First-principles data

ScInN2 in No. 123; WC; calculated band gap E_g: 0.57 eV
Cs2BrCl in No. 123; DFT (PBEsol); calculated band gap E_g: 4.66 eV
Mg3Cd (10-11) surface in No. 194, 3.7 Å film; DFT (PBEsol); calculated band gap E_g: 0.00 eV
InGaAl2N4 in No. 82; DFT (PBEsol); calculated band gap E_g: 2.06 eV
In2TeS, sheet; DFT (PBE); calculated band gap E_g: 1.55 eV
Al3InPAs3 in Pmm2; DFT (PBEsol); calculated band gap E_g: 1.37 eV
Zn3HgS4 in No. 215; r²SCAN+D3(BJ); calculated band gap E_g: 1.81 eV
SnSSe in C2/m; PBE+D3(BJ); calculated band gap E_g: 0.74 eV [experiment: SnSSe (alloy, P-3m1): band gap = 1.59 eV (nanostructure, diffuse reflectance)]
AlCu (110) surface in No. 123, 18.0 Å film; DFT (PBE); calculated band gap E_g: 0.00 eV [experiment: bulk AlCu (body-centered orthorhombic): band gap = 0 eV (metallic, no gap)]
InAlSb2 in No. 8; HSE06 hybrid DFT; calculated band gap E_g: 1.38 eV
MgZnO2 (10-10) surface in No. 166, 3.5 Å film; HSE06@PBE; calculated band gap E_g: 2.96 eV [experiment: MgZnO2 (alloy, P63mc): band gap = 4.5 eV (film)]
In4AlGaN6 in No. 8; PBE+D3(BJ); calculated band gap E_g: 0.39 eV